Computed values

When cubic TiAs (titanium arsenide) (Fm-3m) is calculated with PET-MAD-S 1.6 (machine-learned potential), the volume per atom is 17 Å³ per atom.
When KScTi2O6 (Amm2) is calculated with MACE-MPA-0 (machine-learned potential), the volume per atom is 12 Å³ per atom.
We ran PBEsol on orthorhombic FeCoB2 (Pmn21) (biaxially strained by +3% in the (001) plane) and found that its longest B–neighbour distance in the first coordination sphere is 1.837 Å and its strain along the (001) plane normal is -2.247 %.
When hexagonal ordered InSe0.5S0.5 (P-6m2) is calculated with PBE+D3(BJ), the mass density is 5.106 g/cc, the mean nearest-neighbour distance is 2.598 Å, the unit-cell edge length a is 3.957 Å, the c lattice constant is 16.34 Å and the mean In-site bond distance (CN = 4) is 2.647 Å.
We ran PBE on hexagonal SrAuBi (P63/mmc) (biaxially strained by -1% in the (10-10) plane) and found that its E_strained − E_unstrained is 1.439 meV/atom and its mean in-plane stress σ∥ (positive = tensile) is -0.700 GPa.
When monoclinic Pd2CoNiO4 (C2/m) is calculated with r²SCAN, the electronic density of states near the Fermi level (within about 0.2 eV) is 0.354 states/eV per atom, the spin polarization near EF is 71.47 % and the largest local magnetic moment (spin contribution) is 1.095 Bohr magnetons.
We ran r²SCAN on rhombohedral TiRuCN (R3m) and found that its mass density is 7.159 g/cc, its mean nearest-neighbour distance is 2.015 Å, its unit-cell edge length a is 3.098 Å, its c lattice constant is 14.65 Å and its mean Ru-site bond distance (CN = 6) is 2.202 Å.
We ran HSE06@PBE on hexagonal LiIO3 (lithium iodate) (P63) (+2% equibiaxial strain in (0001), other strain components zero) and found that its calculated smallest direct gap is 5.243 eV.
When fluorite calcium fluoride (biaxially strained by +2% in the (001) plane) is calculated with PBEsol, the average high-frequency dielectric constant is 2.264, the directionally averaged long-wavelength refractive index is 1.505 and the birefringence Δn (ne − no) is -0.010. In experiments on CaF2 (Fm-3m), the size of the birefringence is 0.0025 (evaporated film, from columnar microstructure, optic axis normal to film). In experiments on unstrained CaF2 (Fm-3m), the refractive index is 1.44 (single crystal, at 430 nm). In experiments on unstrained CaF2 (fluorite, Fm-3m), the electronic permittivity is 2.05 (300 K, FT-IR reflectivity and transmittance with Lorentz fit).
We ran PW91 on tetragonal SnPbGe2 (P-4m2) (biaxially strained by -1% in the (110) plane) and found that its volume per atom is 32 Å³ per atom.
When L12 Pt3Zn (Pm-3m) (+3% uniaxial strain along [001]) is calculated with MACE-MPA-0 (machine-learned potential), the volume per atom is 15 Å³ per atom. In the lab, unstrained Pt3Zn (Pm-3m) shows a volume of 14.75 Å³/atom (diffraction).
When a nanosheet of GeAsSe (both in-plane lattice constants changed by +1%) is calculated with PBEsol, the lowest q = 0 optical phonon frequency ν_opt (minus sign if imaginary) is 24.85 1/cm.
When rhombohedral Au5Ga (R32) (biaxially strained by -1% in the (11-20) plane) is calculated with PBEsol (remark: doubtful), the E_strained − E_unstrained is 0.782 meV/atom.
When hexagonal SnS (tin monosulfide) (P63/mmc) is calculated with vdW-DF2, the volume per atom is 29 Å³ per atom. Experiment gives SnS (Pnma) a volume of 24.54 Å³/atom (diffraction).
When CrVTe4 (P-6m2) is calculated with LDA (remark: doubtful), the electronic density of states near the Fermi level (within about 0.2 eV) is 0.429 states/eV per atom and the spin polarization near EF is -15.30 %.
We ran PBE on rhombohedral Li2TiWO6 (R3) and found that its volume per atom is 10 Å³ per atom.
When Ge3Si (P-6m2) (+2% uniaxial strain along [0001]) is calculated with GFN1-xTB (tight binding), the lowest q = 0 optical phonon frequency ν_opt (minus sign if imaginary) is 44.77 1/cm.
When TlI (Fm-3m) is calculated with HSE06@PBE, the calculated smallest direct gap is 2.722 eV. Measurements on TlI (Cmcm) find a band gap of 2.79 eV.
When tetragonal Ruddlesden-Popper Sr3Hf2O7 is calculated with PBE0, the calculated VBM–CBM gap is 6.0 eV.
We ran PBEsol on BAlNP (P3m1) and found that its lowest q = 0 optical phonon frequency ν_opt (minus sign if imaginary) is 90.51 1/cm.
We ran r²SCAN on tetragonal BaPbSn2O6 (P4/mmm) (biaxially strained by +1.6% in the (001) plane) and found that its calculated VBM–CBM gap is 1.0 eV.
When hexagonal KAu5 (P6/mmm) is calculated with PBE, the electronic density of states near the Fermi level (within about 0.2 eV) is 0.225 states/eV per atom.
When monoclinic MgGeZn2O4 (Pm) (using the MgCdZn2O4 cell parameters) is calculated with PBEsol, the mean nearest-neighbour distance is 1.977 Å and the mean Ge-site bond distance (CN = 4) is 2.067 Å.
We ran r²SCAN on VNb2GeSi5 (I4mm) and found that its volume per atom is 14 Å³ per atom.